Benchmark for Cu(C2SO4F3)2·4H2O (P-1)

Volume: expt.: 11.55 Å³/atom (293 K, diffraction) | calculated: r2SCAN+U+rVV10 10.43 Å³/atom; r2SCAN+rVV10 10.44 Å³/atom